Simulation summary

* InGeTe3 in P-31m: HSE computed band gap 0.79 eV
* W7MoSe16 in P-6m2: HSE computed band gap 1.48 eV
* K2W(O2)4 in R-3c: r2SCANh computed band gap 3.91 eV
* zincospiroffite (Zn2Te3O8): HSE computed band gap 4.75 eV; vs lab value: band gap 3.75 eV (single crystal, optical absorption)
* TiGeO4 in Cmmm: HSE computed band gap 2.90 eV
* YUB8 in Cmmm: r²SCAN computed band gap 0.00 eV
* Rb2Zn5As4 in Cmcm: HSE computed band gap 1.05 eV
* In3AlBi4 in P-43m: HSE computed band gap 0.00 eV
* Cd2GeS4 in I-42m: HSE computed band gap 3.11 eV
* AgZnInTe3 in I-42d: HSE computed band gap 1.21 eV
* La2NiZn in Amm2: r²SCAN computed band gap 0.00 eV
* SiO2 in P212121: HSE computed band gap 7.50 eV; vs lab value: SiO2 (quartz, P3121): band gap 9.0 eV (approximate)
* MgAgIn2 in I4/mmm: r²SCAN computed band gap 0.00 eV
* Y5In2O2 in Imma: r²SCAN computed band gap 0.00 eV
* CuHg2AlSe4 in I-4: r2SCANh computed band gap 0.75 eV
* ilmenite LiNbO3: DD-RSH-CAM with spin-orbit coupling computed band gap 6.84 eV; vs lab value: LiNbO3 (ferroelectric, R3c): optical gap 3.78 eV (direct, optical absorption)